Simulation summary

formula & symmetry & system & measured & method & remark & result \\
\hline
K3VO8 & I-42m, No. 121 & - & a = 6.686, c = 7.708 Å (powder diffraction) & r²SCAN & - & cell parameter a 6.703 Å; length of lattice vector c 7.592 Å \\
TiTa2NbC4 & P4/mmm, No. 123 & - & - & PET-OMat-S (machine-learned potential) & - & K0 291 GPa \\
NiAg2Cu5 & Pmmm, No. 47 & V_Ni× center, supercell size: 32 atoms, reference: pure elements & - & TM & doubtful: it includes the strain energy of another functional's geometry & formation enthalpy 1.53 eV \\
ordered Zr0.5Ti0.5O2(100) & P-421m, No. 113 & 11.8 Å slab & - & GGA-PBEsol & - & EA 4.72 eV \\
ordered Mg0.25Cd0.75Se0.5Te0.5 & P3m1, No. 156 & - & - & CAM-B3LYP & - & calculated largest gap near EF 3.456 eV; calculated E_LUMO − E_HOMO 3.456 eV \\
Ga2Se2Te & I41md, No. 109 & P_Se center, 1 in every 12 substituted & - & MACE-MPA-0 (machine-learned potential) & - & substitutional energy 1.24 eV \\
VMn3Te8 & - & Cr_Mn center in a sheet, 1 in every 9 substituted & - & r²SCAN & - & substitutional energy 0.04 eV \\
In6Si6PTe17 & Cm & - & - & r2SCAN+D3(BJ) & - & cell parameter a 16.00 Å; lattice parameter b 12.17 Å; length of lattice vector c 10.06 Å \\
TlCdSbBr6(11-20) & P312, No. 149 & 14.3 Å slab & - & rev-vdW-DF2 & - & ionization potential 6.74 eV \\
ordered Sc0.375In0.375Ga0.25N & C2/m, No. 12 & - & - & r²SCAN & - & cell parameter a 9.959 Å; lattice parameter b 4.550 Å; length of lattice vector c 9.035 Å \\
Bi3Sb3Se2Te7 & P3m1, No. 156 & Br_Te center (site 7 of 7), 1 in every 21 substituted & - & r2SCAN+D3(BJ) & - & substitutional energy -0.51 eV \\
Pd6Sb2P(10-10) & P-62m, No. 189 & 6.0 Å slab & - & SCAN+rVV10 & - & density of electronic states g(E) within roughly 0.2 eV on either side of the Fermi level 0.336 states/eV per atom \\
Y3Tl & R-3m & Sn substituting for Tl, under +0.75% of biaxial strain in the (111) plane, 1 in 9 & - & GGA-PBEsol & - & density of electronic states g(E) within roughly 0.4 eV on either side of the Fermi level 1.227 states/eV per atom \\
CsLiMgS2 & C2/m, No. 12 & Br_S center (5-fold site), 1 in every 12 substituted & - & PET-OMat-S (machine-learned potential) & - & substitutional energy 0.80 eV \\
Pb3SnSSe3(010) & Cm, No. 8 & 8.5 Å slab & - & GGA-PBEsol & - & EA 3.62 eV \\
Zr3Ir2RhAl3 & P31m, No. 157 & V_Ir× center, supercell size: 27 atoms, reference: pure elements & - & r²SCAN & - & formation enthalpy 2.89 eV \\
ScCuSnS3 & P21/m, No. 11 & He_i× center, supercell size: 36 atoms, reference: pure elements & - & DFT-LDA & doubtful: it includes the strain energy of another functional's geometry & formation enthalpy 0.37 eV \\
Mn2HfZr2S8 & C2/m, No. 12 & - & - & PET-OMat-S (machine-learned potential) & - & shear sound speed (polycrystalline) 2.333 km s⁻¹; θD^el 278.6 K \\
SrGa2Al6 & P4/mmm & Ni substituting for Al (site 2 of 3), 1 in 24 & - & r2SCAN+rVV10 & doubtful & substitutional energy -0.59 eV \\
Ag15In4Sb & P4/mmm, No. 123 & V_In× center (site 2 of 2), supercell size: 40 atoms, reference: pure elements & - & r2SCAN+D4 & - & formation enthalpy 0.97 eV \\
Al2SSe2 & Imm2, No. 44 & V_S× center, supercell size: 45 atoms, reference: pure elements & - & MACE-MPA-0 (machine-learned potential) & - & formation enthalpy 2.60 eV \\
HfPt2Cu & - & slab cut parallel to the (100) plane, ~8 Å thick ({110} of the parent tetragonal lattice), outermost Cu replaced by Ag & - & HSE & - & density of electronic states g(E) within roughly 0.2 eV on either side of the Fermi level 0.634 states/eV per atom \\
SnZnTe2 & P63mc, No. 186 & - & - & rVV10 & - & G_VRH 10.39 GPa; E_VRH 27.27 GPa; second-order elastic constant C11 53.13 GPa; second-order elastic constant C12 19.75 GPa; second-order elastic constant C13 10.81 GPa \\
Mg2HfZn3(110) & P4/mmm, No. 123 & 8.9 Å slab & - & HSE & - & density of electronic states g(E) within roughly 0.2 eV on either side of the Fermi level 0.392 states/eV per atom \\